Calculated properties

When Ir3Co (I4/mmm) (+2% [001] uniaxial strain) is calculated with hybrid DFT (HSE06), the magnetic moment per atom is 0.7 Bohr magnetons per atom. When Mn3Si (Pm-3n) (under 2 GPa pressure) is calculated with HISS, the D(E) averaged from about 0.2 eV below to about 0.2 eV above E_F is 0.335 states/eV per atom, the spin polarisation in the vicinity of the Fermi level is 23.88 % and the highest spin magnetic moment among all atomic sites is 4.182 Bohr magnetons. In the lab, Mn3Si (DO3, Fm-3m) at ambient pressure shows an ordered moment of 0.19 μB (for Mn, A,C site). We ran PET-OMAD-S+D3(BJ) (machine-learned potential) on AsSe (P21/c) (under 4 GPa pressure) and found that its V/N is 20 Å3/atom. As measured, AsSe (P21/c) at ambient pressure has a volume of 26.63 Å³/atom (diffraction). We ran hybrid DFT (HSE06) on PdTe2 (P-3m1) ([0001], [1-100] shear strain component = +1.5%) and found that its theoretical band gap is 0.0 eV. In experiments on unstrained PdTe2 (C6, P-3m1), the band gap is 0 eV (a metal, no gap). We ran PBEsol+DMFT on MgMnMo2O8 (P2) and found that its theoretical band gap is 2.2 eV. We ran rVV10 on Au3Ag6In2 (C2/m) and found that its D(E) averaged from about 0.4 eV below to about 0.4 eV above E_F is 0.280 states/eV per atom. When EuAg2Si2 (I4/mmm) (+1.6% biaxial strain in the (110) plane, other dimensions held) is calculated with PET-OMat-S (machine-learned potential), the E(ε) − E(0) is 5.527 meV per atom and the mean in-plane stress (negative in compression) is 2.694 GPa. When NaHSe (P21/m) is calculated with HISS (remark: doubtful), the orientationally averaged effective hole mass (harmonic average) is 0.697 m_0. We ran MACE-MPA-0 (machine-learned potential) on perovskite KTaO3 (biaxially strained by -0.5% in the (110) plane) and found that its E(ε) − E(0) is 0.729 meV per atom and its mean in-plane stress (negative in compression) is -1.796 GPa. We ran MGGAC on Hf2SnSSe5 (P3m1) (biaxially strained by +1% in the (0001) plane) and found that its effective mass of electrons is 0.49 m_0. When Cs2LiCoC6N6 (Fm-3m) is calculated with DFT (PBEsol), the theoretical smallest direct gap is 4.423 eV. When Ag7Ni2 (I4/mmm) (initially I4/mmm) is calculated with DFT (r2SCAN), the E_f is 0.1 eV atom⁻¹.